[DFT-PBE] TaNi₃ in P2₁/m, monoclinic: lattice constant a = 4.547 Å, lattice constant b = 5.129 Å, lattice constant c = 8.653 Å, cell angle β = 100.84 degrees; vs measured: a = 4.532, b = 5.125, c = 8.632 Å (quoted cell, on the paper's own axes)
[revPBE+D3] AlB2-type niobium diboride in P6/mmm, hexagonal: volume = 8.9 Å³/atom
[RPBE] hexagonal rhenium diboride: elastic constant C33 = 993 GPa, elastic constant C44 = 255 GPa, elastic constant C66 = 234 GPa; vs measured: C33 1023 GPa (hexagonal ReB2 type, 295 K, resonant ultrasound spectroscopy), C44 269 GPa (hexagonal ReB2 type, 295 K, resonant ultrasound spectroscopy), C66 241 GPa (hexagonal ReB2 type, 295 K, resonant ultrasound spectroscopy)
[B3LYP] AlB2-type tantalum diboride in P6/mmm, hexagonal: volume = 9.3 Å³/atom; vs measured: volume 8.93 Å³/atom (diffraction)
[DFT-r2SCAN] LaNi12B6 in Cmc21: energy of formation = -0.41 eV/atom
[DFT-PBEsol] Magnéli phase tetravanadium heptoxide: volume = 9.8 Å³/atom; vs measured: volume 9.82 Å³/atom (diffraction)
[revPBE+D3] Sr-åkermanite (strontium magnesium disilicate) in P-42₁m, tetragonal: volume = 13.9 Å³/atom; vs measured: volume 13.81 Å³/atom (293 K, diffraction)
[r²SCAN+rVV10] pseudobrookite magnesium dititanate: lattice constant a = 3.724 Å, lattice constant b = 9.704 Å, lattice constant c = 9.985 Å; vs measured: a = 3.739, b = 9.719, c = 10.016 Å (powder XRD, on the paper's own axes)
[revPBE+D3] half-Heusler LiCdP in F-43m: energy of formation = -0.48 eV/atom
[vdW-DF3-opt2] L12 ErPt₃: lattice constant a = 4.068 Å; vs measured: a = 4.052 Å (X-ray powder diffraction)
[BLYP] VMoO₅ (vanadyl molybdate) in P4/n, tetragonal: calculated band gap = 0.84 eV; vs measured: optical gap 0.9 eV (direct allowed plot, lower of two edges, photoacoustic spectroscopy)
[r²SCAN-L] marcasite-type osmium diphosphide in Pnnm, orthorhombic: lattice constant a = 5.115 Å, lattice constant b = 5.929 Å, lattice constant c = 2.960 Å; vs measured: a = 5.101, b = 5.902, c = 2.918 Å (diffraction, on the paper's own axes)
[revTPSS] TeCl4 in C2/c (remark: it relaxed far from the starting structure): energy of formation = -0.64 eV/atom; vs measured: formation enthalpy -78 kcal/mol, or -0.676 eV/atom (298 K)
[CAM-B3LYP] PbVO₂(SeO₃)F in Pbca, orthorhombic, geometry optimized with r2SCAN: calculated band gap = 7.09 eV; vs measured: PbVO2(SeO3)F (orthorhombic): band gap 2.69 eV
[HSE06+D3] CaFe₄Sb₁₂ in Im-3, cubic: spin moment of Fe = 1.81 μB
[AM05] ErPO₄ (erbium phosphate) in I4₁/amd, tetragonal: volume = 11.7 Å³/atom; vs measured: volume 11.73 Å³/atom (diffraction)
[AM05] alunite (KAl₃(SO₄)₂(OH)₆): isotropic shear modulus = 46.0 GPa, isotropic Young's modulus = 107 GPa, isotropic Poisson's ratio = 0.167, elastic constant C11 = 172 GPa, elastic constant C12 = 40.1 GPa, elastic constant C13 = 17.6 GPa
[HSEsol] barite (barium sulfate): energy of formation = -2.45 eV/atom; vs measured: formation enthalpy -1465 kJ/mol (barite, 298 K)
[r²SCAN0] L12 YPd₃: volume = 17.0 Å³/atom; vs measured: volume 16.83 Å³/atom (diffraction)
[AM05] alpha-Ti in P63/mmc: elastic constant C33 = 198 GPa, elastic constant C44 = 42.5 GPa, elastic constant C66 = 48.0 GPa; vs measured: C33 180.7 GPa (α, hexagonal close-packed, single crystal, 298 K, adiabatic), C44 46.7 GPa (single crystal, 300 K), C66 35 GPa (hcp)
[G0W0 and the Wannier-Mott model, for the lowest exciton, which may be dark or indirect] KSbSe₂ in P-1, triclinic, geometry optimized at the r²SCAN+rVV10 level (remark: with the binding by the Wannier–Mott model): calculated optical gap = 2.33 eV
[AM05] rock-salt lanthanum monosulfide (remark: without LO-TO splitting): top optical phonon = 264 cm-1
[revTPSS] α-divanadium carbide: volume = 10.7 Å³/atom; vs measured: volume 10.99 Å³/atom (diffraction)
[r²SCANh] Cs2MgSn3Se8 in P212121: volume = 35.1 Å³/atom; vs measured: volume 33.29 Å³/atom (293 K, diffraction)
[B3LYP] NH6AsO4 in I-42d: electronic permittivity = 2.33
[r²SCAN+D4] cubic double perovskite barium magnesium tungstate: lattice constant a = 8.094 Å; vs measured: a = 8.101 Å (single crystal, 100 K, single-crystal X-ray diffraction)
[r²SCAN0] RuO₂ (ruthenium dioxide) in Pa-3, cubic: calculated band gap = 2.25 eV; vs measured: RuO2 (phase not stated): band gap 0 eV (metallic, no gap)
[PBE0] Sc₂Co in I4/mcm, tetragonal: lattice constant a = 6.405 Å, lattice constant c = 5.745 Å; vs measured: a = 6.374, c = 5.616 Å (CuAl2 type)
[B3LYP] eskolaite (chromia) (remark: the highest polar mode's): TO phonon at Γ = 594 cm⁻¹
[r²SCAN+D3] CoPS₃ (cobalt phosphorus trisulfide) in C2/m, monoclinic (remark: D3 may have made this false): lattice constant a = 5.861 Å, lattice constant b = 10.194 Å, lattice constant c = 6.589 Å, cell angle β = 107.49 degrees; vs measured: a = 5.901 Å (on the paper's own axes)
[vdW-DF-cx] PdH (palladium hydride) in Fm-3m, cubic: elastic constant C33 = 232 GPa, elastic constant C44 = 63.1 GPa, elastic constant C66 = 63.1 GPa
[GLLB-SC] CsAg₅Te₃ in P4₂/mnm, tetragonal, geometry optimized at the r²SCAN+rVV10 level: calculated least direct gap = 0.33 eV